{"compound": "SnGeN2", "space_group": "#46", "system": "(010) surface plane, 3.9 Å slab", "method": "DFT (PBEsol)", "remark": "doubtful: it includes the strain energy of another functional's geometry", "surface energy [J/m2]": 1.18}
{"compound": "tungsten molybdenum rhenium sulfide WMo2ReS8", "space_group": "#25", "system": "Sc atom occupying a Mo lattice site (Sc_Mo) (site 1 of 2), 1 of 4 replaced", "method": "PBE+D3(BJ)", "remark": "doubtful", "density of states within about 0.4 eV of the Fermi level [states/eV per atom]": 0.147}
{"compound": "tetragonal Pt3Al", "space_group": "#127", "method": "DFT (PBEsol)", "lattice constant a [Å]": 5.452, "lattice constant c [Å]": 7.832, "experiment": "a = 5.465, c = 7.804 Å (GaPt3 type, powder XRD with LaB6 standard)"}
{"compound": "hafnium nickel silicide HfNi2Si2", "space_group": "#139", "system": "Au atom occupying a Ni lattice site (Au_Ni), 1 of 10 replaced", "method": "PW91", "density of states within about 0.4 eV of the Fermi level [states/eV per atom]": 0.488}
{"compound": "barium palladium mercury oxide Ba2Pd7Hg3O14", "space_group": "#12", "system": "Sn atom occupying a Pd lattice site (Sn_Pd) (site 4 of 4), 1 of 7 replaced", "method": "SevenNet-l3i5 (machine-learned potential)", "substitution energy [eV]": -1.53}
{"compound": "TiNiSi4", "space_group": "R-3m", "system": "(11-20) surface, 5.5 Å film", "method": "vdW-DF-cx", "work function [eV]": 4.55}
{"compound": "SnCN2H5I2Br", "space_group": "#6", "method": "DFT-LDA", "density [g/cm³]": 3.723, "mean distance to the nearest neighbour [Å]": 1.616, "lattice constant a [Å]": 5.757, "lattice constant b [Å]": 6.283, "lattice constant c [Å]": 6.140, "β of the conventional cell [°]": 92.46}
{"compound": "Zr3TiO8", "space_group": "I-42m", "system": "neutral Zr interstitial, 24-atom cell", "method": "DFT (PBEsol)", "theoretical widest gap near the Fermi level [eV]": 2.104, "theoretical gap between filled and empty levels [eV]": 0.336}
{"compound": "TaSiC2", "space_group": "#156", "system": "neutral Si vacancy (V_Si), supercell size: 36 atoms", "method": "DFT (PBEsol)", "density of states within about 0.4 eV of the Fermi level [states/eV per atom]": 0.331}
{"compound": "γ-LiAlO2", "system": "(001) surface plane, 6.3 Å slab", "method": "DFT (PBEsol)", "ionization energy [eV]": 6.39}
{"compound": "Tl3NS3", "space_group": "R3m", "method": "DFT-LDA", "formation energy [eV/atom]": -0.07}
{"compound": "Zn5S4Te", "space_group": "#119", "method": "DFT-LDA", "bulk modulus [GPa]": 78}
{"compound": "sillimanite (Al2SiO5)", "space_group": "#62", "system": "neutral Al vacancy (V_Al) (4-fold site), supercell size: 32 atoms", "method": "HSE06@PBE", "theoretical widest gap near the Fermi level [eV]": 4.253, "theoretical gap between filled and empty levels [eV]": 2.046, "net spin moment of the cell [μB]": 3, "largest spin moment on one atom [μB]": 0.482, "experiment": "undoped Al2SiO5 (Pnma): band gap 9.1 eV (single crystal, XPS valence edge plus core-level electron energy loss onset)"}
{"compound": "MgCd4S4Te", "space_group": "#119", "system": "(100) surface plane, 8.6 Å slab", "method": "HSE06 hybrid DFT", "electron affinity [eV]": 3.81}
{"compound": "tin platinum sulfide SnPtS4", "space_group": "#10", "system": "neutral S-on-Pt antisite (S_Pt), biaxial ε∥ = -2.25% in (001) (parent hex. {10-10}), 24 atoms per cell, pure-element chemical potentials", "method": "PET-MAD-S 1.6+D3(BJ) (machine-learned potential)", "formation energy [eV]": 2.60}
{"compound": "MgCd2S2Se", "space_group": "#8", "system": "neutral interstitial Mg (Mg_i), biaxial ε∥ = -2.4%, (11-20) plane in the ordered lattice's basis, cell size 24 atoms, μi at pure-element values", "method": "PBE+D3", "remark": "doubtful: it includes the strain energy of another functional's geometry", "formation energy [eV]": 1.38}